| crystal | symmetry | system | functional | result | experimental value |
|---|---|---|---|---|---|
| Cd5ZnS2Te4 | Cm | - | r²SCAN | mean atomic volume 31 Å³ per atom | - |
| Na2InFeO4 | P2/m | - | PBEsol+DMFT | largest long-lived d-shell local moment in the paramagnetic state 4.749 μB; maximum equal-time d-shell moment 4.772 μB | - |
| MgYCu2 | P6_3/mmc | P = 10 GPa | HSE | calculated band gap Eg 0.0 eV | - |
| Ta2TiWCo8 | P-4m2 | at 8 GPa | vdW-DF | DOS near EF (about ±0.4 eV) 1.499 states/eV per atom; spin polarization P close to the Fermi level -11.41 %; highest spin magnetic moment among all atomic sites 0.411 μB | - |
| Ag3VO4 | I-42m | - | PET-OMat-S (machine-learned potential) | mean atomic volume 16 Å³ per atom | Ag3VO4 (C2/c): volume 14.55 Å³/atom (153 K, diffraction) |
| Hf3Se4Te2 | C2/m | - | vdW-DF-cx | DOS near EF (about ±0.2 eV) 0.089 states/eV per atom | - |
| RuCo3Ge3Si | R3 | - | PET-OMat-S (machine-learned potential) | ΔEf -0.3 eV per atom | - |
| CaMnCl6 | R-3 | - | r²SCAN | bulk modulus K 27 GPa | - |